DFT results

Crystal & Space group & System & Functional & Remark & Result & experimental value \\
\hline
HfZr4CN4 & R3m & +3% biaxial strain in the (0001) plane & rSCAN & - & density of states within about 0.2 eV of the Fermi energy 0.298 states/eV per atom & - \\
NiCu$_{3}$ & I4/mmm & - & LDA & - & density of states within about 0.2 eV of the Fermi energy 0.445 states/eV per atom; mean Fermi velocity ⟨v$_{F}$⟩ 5.675 10⁵ m/s & - \\
SnSiGe$_{2}$ & P3m1 & ε$_{biax}$ = -1% in the (0001) plane & LDA & - & density of states within about 0.2 eV of the Fermi energy 0.074 states/eV per atom; energy difference ΔE with respect to the unstrained lattice 2.426 meV/atom; average of the two in-plane principal stresses (tension taken as positive) -1.628 GPa & - \\
3R-TaS$_{2}$ & R3m & - & rev-vdW-DF2 & - & density of states within about 0.2 eV of the Fermi energy 0.779 states/eV per atom; mean Fermi velocity ⟨v$_{F}$⟩ 2.610 10⁵ m/s & - \\
TaMoO$_{4}$ & Pm & - & LDA & - & density of states within about 0.2 eV of the Fermi energy 0.312 states/eV per atom & - \\
Pb$_{2}$TiCrO$_{6}$ & P4/mmm & - & WC & - & density of states within about 0.2 eV of the Fermi energy 0.299 states/eV per atom; electron spin polarization in an energy window around E$_{F}$ 99.98 %; maximum spin magnetic moment on a single atom 1.859 Bohr magnetons & - \\
AlB2-type ScZn$_{2}$ & - & P = 3 GPa & AM05 & - & density of states within about 0.2 eV of the Fermi energy 0.700 states/eV per atom; mean Fermi velocity ⟨v$_{F}$⟩ 4.724 10⁵ m/s & - \\
Ni2NBr & P-4m2 & - & LDA & - & density of states within about 0.2 eV of the Fermi energy 0.695 states/eV per atom & - \\
Heusler LiAg$_{2}$In & - & - & LDA & - & density of states within about 0.2 eV of the Fermi energy 0.281 states/eV per atom; mean Fermi velocity ⟨v$_{F}$⟩ 12.38 10⁵ m/s & - \\
Co$_{4}$HfNbSi$_{4}$ & Cmmm & - & PBEsol & - & density of states within about 0.2 eV of the Fermi energy 0.499 states/eV per atom & - \\
ScGe$_{2}$InTe$_{5}$ & P3m1 & - & rev-vdW-DF2 & - & density of states within about 0.2 eV of the Fermi energy 0.428 states/eV per atom & - \\
Ru$_{2}$N & R$\bar{3}$m & - & PBEsol & - & density of states within about 0.2 eV of the Fermi energy 1.061 states/eV per atom; mean Fermi velocity ⟨v$_{F}$⟩ 4.342 10⁵ m/s & - \\
eta-AuSn4 & Ccce & +1.6% biaxial strain in the (010) plane, other dimensions held & WC & - & density of states within about 0.2 eV of the Fermi energy 0.468 states/eV per atom & - \\
rock-salt YSb & - & - & AM05 & - & density of states within about 0.2 eV of the Fermi energy 0.147 states/eV per atom; shear modulus (VRH average) 38.68 GPa; E$_{Hill}$ 97.44 GPa; C$_{11}$ 167.2 GPa; C$_{12}$ 17.72 GPa; C$_{44}$ 24.07 GPa & - \\
NaCl-type TmAs & - & - & PBE & - & density of states within about 0.2 eV of the Fermi energy 5.963 states/eV per atom; mean Fermi velocity ⟨v$_{F}$⟩ 0.662 10⁵ m/s; electron spin polarization in an energy window around E$_{F}$ -91.46 %; maximum spin magnetic moment on a single atom 1.511 Bohr magnetons & - \\
TiMoSi$_{4}$ & F222 & uniaxially strained by -1% along [100] & LDA & - & density of states within about 0.2 eV of the Fermi energy 0.358 states/eV per atom & - \\
HfTiN$_{2}$ & P4/mmm & uniaxially strained by +0.8% along [110] & r²SCAN & - & density of states within about 0.2 eV of the Fermi energy 0.399 states/eV per atom; mean Fermi velocity ⟨v$_{F}$⟩ 7.603 10⁵ m/s; energy difference ΔE with respect to the unstrained lattice 1.130 meV/atom; longitudinal stress in uniaxial tension (+) or compression (−) 4.502 GPa & - \\
CuAg & Pm$\bar{3}$m & - & PBEsol+SOC & - & density of states within about 0.2 eV of the Fermi energy 0.287 states/eV per atom; mean Fermi velocity ⟨v$_{F}$⟩ 12.43 10⁵ m/s & - \\
Hf4ZrN5 & R-3m & at 5 GPa & r²SCAN & - & density of states within about 0.2 eV of the Fermi energy 0.312 states/eV per atom & - \\
L10 CoPt & P4/mmm & - & LAK & - & density of states within about 0.2 eV of the Fermi energy 0.786 states/eV per atom; mean Fermi velocity ⟨v$_{F}$⟩ 4.471 10⁵ m/s; electron spin polarization in an energy window around E$_{F}$ -65.31 %; maximum spin magnetic moment on a single atom 2.288 Bohr magnetons & ordered moment 1.7 μB (for Co, on a powder) \\
WMoN2 & P-3m1 & +2.4% biaxial strain in the (0001) plane & r²SCAN & - & density of states within about 0.2 eV of the Fermi energy 0.437 states/eV per atom; mean Fermi velocity ⟨v$_{F}$⟩ 7.173 10⁵ m/s & - \\
MgSnH$_{3}$ & Cmcm & - & RPBE & - & density of states within about 0.2 eV of the Fermi energy 0.157 states/eV per atom & - \\
VSe$_{2}$ & P$\bar{3}$m1 & P = 3 GPa & LDA & - & density of states within about 0.2 eV of the Fermi energy 0.787 states/eV per atom; mean Fermi velocity ⟨v$_{F}$⟩ 3.069 10⁵ m/s & - \\
NbZr$_{2}$O$_{6}$ & P$\bar{3}$m1 & +3.6% equibiaxial strain in (0001), other strain components zero & LAK & doubtful: the average over energy may be far from the value at the Fermi level itself, and can even change the other way & density of states within about 0.2 eV of the Fermi energy 0.747 states/eV per atom & - \\
In3CuSn & Cm & - & r²SCAN & doubtful: the k-mesh, or the interpolation on it, may be too coarse & density of states within about 0.2 eV of the Fermi energy 0.356 states/eV per atom & - \\
AgCuSn & I4mm & P = 16 GPa & PBEsol+D3(BJ) & - & density of states within about 0.2 eV of the Fermi energy 0.238 states/eV per atom; mean Fermi velocity ⟨v$_{F}$⟩ 11.08 10⁵ m/s & - \\
Ag$_{5}$CuSn$_{2}$ & Pmm2 & - & PBEsol & - & density of states within about 0.2 eV of the Fermi energy 0.270 states/eV per atom & - \\
FePt$_{2}$Mn & Pmmm & - & LDA & not the ground state & density of states within about 0.2 eV of the Fermi energy 0.967 states/eV per atom; mean Fermi velocity ⟨v$_{F}$⟩ 3.402 10⁵ m/s; electron spin polarization in an energy window around E$_{F}$ -20.58 %; maximum spin magnetic moment on a single atom 3.674 Bohr magnetons & - \\
CaMoO3 & Cmcm & -1.5% biaxial strain in the (001) plane & PBEsol & - & density of states within about 0.2 eV of the Fermi energy 0.423 states/eV per atom; energy difference ΔE with respect to the unstrained lattice 6.114 meV/atom; average of the two in-plane principal stresses (tension taken as positive) -5.748 GPa & - \\
HfWN2 & P-6m2 & - & LDA & - & density of states within about 0.2 eV of the Fermi energy 0.178 states/eV per atom; mean Fermi velocity ⟨v$_{F}$⟩ 2.752 10⁵ m/s & - \\
double perovskite WCoBa2O6 & - & - & PBEsol & - & density of states within about 0.2 eV of the Fermi energy 0.469 states/eV per atom; electron spin polarization in an energy window around E$_{F}$ -99.97 %; maximum spin magnetic moment on a single atom 2.588 Bohr magnetons & ordered moment 2 μB (cubic double perovskite, rock-salt ordered, powder, for Co, 2 K, neutron diffraction) \\
NaSi & Pm$\bar{3}$m & - & vdW-DF-cx & - & density of states within about 0.2 eV of the Fermi energy 0.421 states/eV per atom; mean Fermi velocity ⟨v$_{F}$⟩ 11.21 10⁵ m/s; ΔE (vs. C2/c phase) 427.9 meV/atom & - \\